Simulation summary

NbC (P-6m2, #187), +1.6% uniaxial strain along [0001]; SevenNet-0 (machine-learned potential); ΔE vs. the undeformed cell: 4.351 meV atom⁻¹; uniaxial stress σ (positive in tension): 7.344 GPa
Na2Cr2O7 (C2/m, #12); hybrid DFT (HSE06); calculated band gap: 3.8 eV
CBr3F (Pnma); PET-OMAD-S+D3(BJ) (machine-learned potential); atomic volume: 24 Å³ per atom
Ba3GeO (Pm-3m, #221); hybrid DFT (HSE06); atomic volume: 31 Å³ per atom
VFe3 (Pm-3m); r²SCAN+SOC (remark: doubtful); average DOS within approximately ±0.2 eV of the Fermi level: 0.814 states/eV per atom; maximum spin magnetic moment on a single atom: 2.175 μ_B; largest single-atom μ_orb (magnitude): 0.060 μ_B
Hf2Zr3N5 (I4/mmm, #139); SevenNet-0 (machine-learned potential); atomic volume: 12 Å³ per atom
PbSn2ZnS4 (P4mm, #99); DFT (r2SCAN); formation energy per atom: -0.5 eV per atom
Co2O3 (Ia-3, #206), on the lattice of Mn2O3; DFT-LDA; average DOS within approximately ±0.4 eV of the Fermi level: 0.961 states/eV per atom; spin polarization near the Fermi level: -40.88 %; maximum spin magnetic moment on a single atom: 1.447 μ_B
Mg6Pd8BiAs (P2/m, #10); DFT (r2SCAN); average DOS within approximately ±0.4 eV of the Fermi level: 0.314 states/eV per atom
InAl3AsPSb2 (I2_12_12_1, #24); DFT (r2SCAN); formation energy per atom: -0.4 eV per atom
Lu3O4I (P4/mmm, #123); DFT (PBEsol); CBM effective mass: 0.82 m0
Co2RuNiCu3 (Amm2, #38); DFT (r2SCAN); average DOS within approximately ±0.4 eV of the Fermi level: 0.732 states/eV per atom; spin polarization near the Fermi level: -42.28 %; maximum spin magnetic moment on a single atom: 1.992 μ_B
PtZn7Cd (Fmm2); MACE-MPA-0 (machine-learned potential); atomic volume: 15 Å³ per atom
Hf2Te (Cmcm, #63), on the lattice of Ti2Te; DFT (PBEsol); average DOS within approximately ±0.2 eV of the Fermi level: 0.595 states/eV per atom
V2Co4PtGeSi4 (I4mm, #107); MS1; calculated band gap: 0.0 eV
Sr4Te3 (R-3m), -2.4% uniaxial strain along [1-100]; hybrid DFT (HSE06); calculated band gap: 0.0 eV
Ti2Si2O7 (C2/m), +2.25% uniaxial strain along [010], other dimensions held; MS-B86bl; magnetic moment: 0.2 μ_B/atom
CdGaAsSe (R3m, #160); M06-SX; calculated band gap: 1.1 eV
WPdNi6 (P4/mmm, #123); PET-OMat-S (machine-learned potential); elastic stiffness constant C44: 114.3 GPa; Voigt-Reuss-Hill Poisson ratio ν_VRH: 0.317; polycrystalline P-wave velocity: 5.325 km s⁻¹; S-wave velocity of the polycrystalline material: 2.757 km s⁻¹; Debye characteristic temperature from elastic data: 402.0 K
Y2CoNi4Si3 (P-4m2, #115), +2% uniaxial strain along [100], other dimensions held; DFT (PBEsol); reflectance R at λ = 589 nm: 54.68 %; 589 nm refractive index: 2.355; extinction coefficient k at 589 nm: 3.087; 193 nm refractive index: 1.868; extinction coefficient k at 193 nm: 1.998
F (I4/m, #87), at 2 GPa; TASK; calculated smallest direct gap: 4.005 eV
NbW4Mo5 (P4/mmm, #123); DFT (r2SCAN); 193 nm refractive index: 1.026
Zr2Sn (Pnma, #62); OFR2; atomic volume: 22 Å³ per atom
Ag3AuS6 (P1, #1); DFT (r2SCAN) (remark: doubtful: two programs disagree under PBEsol); formation energy per atom: 0.1 eV per atom
TaVP2O10 (P4mm); DFT (PBEsol); atomic volume: 12 Å³ per atom
Hf2SnSe6 (P-31m, #162); rev-vdW-DF2; atomic volume: 26 Å³ per atom
Nb4Mo3Ni2 (P-3m1, #164); hybrid DFT (HSE06); average DOS within approximately ±0.2 eV of the Fermi level: 0.649 states/eV per atom
Cu3AgO4 (Fmmm); MACE-MPA-0 (machine-learned potential); atomic volume: 12 Å³ per atom
YLuSb (P4/nmm, #129), on the lattice of YScSb; PET-MAD-S 1.6 (machine-learned potential); elastic stiffness constant C44: 37.55 GPa; Voigt-Reuss-Hill Poisson ratio ν_VRH: 0.291; polycrystalline P-wave velocity: 3.863 km s⁻¹; S-wave velocity of the polycrystalline material: 2.098 km s⁻¹; Debye characteristic temperature from elastic data: 236.3 K
C20H12N4NiS8 (P-1, #2), at 3 GPa; rVV10; atomic volume: 11 Å³ per atom; vs measured: C20H12N4NiS8 (P-1) at ambient pressure: volume = 13.13 Å³/atom (293 K, diffraction)
PbZrO3 (R-3c, #167); r²SCANh; calculated band gap: 4.0 eV
CuAu-type InGaP2, +2.4% biaxial strain in the (001) plane, other dimensions held; DFT (PBEsol); lowest ω_opt(Γ) (< 0 if imaginary): 83.00 cm^-1